HSE06 predicts that V6RhPd (Pm-3) has a calculated energy band gap of 0.00 eV.

PET-MAD-S 1.6 (machine-learned potential) predicts that Au3In (Pm-3m) has a lowest zone-centre optic mode frequency (negative when imaginary) of 42.00 1/cm.

LDA predicts that rhombohedral Bi (R-3m) has a lowest zone-centre optic mode frequency (negative when imaginary) of 63.18 1/cm.

PBEsol predicts that HgZnTe2 (P3m1) has a ΔE_f of -0.24 eV per atom.

r2SCAN gives CdMg2S5Zn2 (I-4m2) (remark: without LO-TO splitting) a highest phonon wavenumber at q = 0 (without LO–TO splitting) of 396 1/cm.

r2SCAN+D3(BJ) predicts that MoS4W (P-6m2) (+1.5% equibiaxial strain in (0001)) has a unit-cell parameter a of 3.216 Å, a lattice constant c of 12.29 Å, a calculated density of 6.153 g/cm³, an average nearest-neighbour interatomic distance of 2.414 Å, a shortest S–neighbor distance in the first coordination shell of 2.412 Å and a maximum distance from S to its first-shell neighbors of 2.416 Å.

As measured, MnFeNiGa (F-43m) has a saturation moment per atom of 0.8625 μB (5 K, SQUID magnetometry). r2SCAN predicts that MnFeNiGa (F-43m) has a net spin moment of 1.04 μB/atom.

PBEsol gives HfAuCu4 (F-43m) (+1% biaxial strain in the (001) plane) a volume per atom of 13.6 Å³/atom.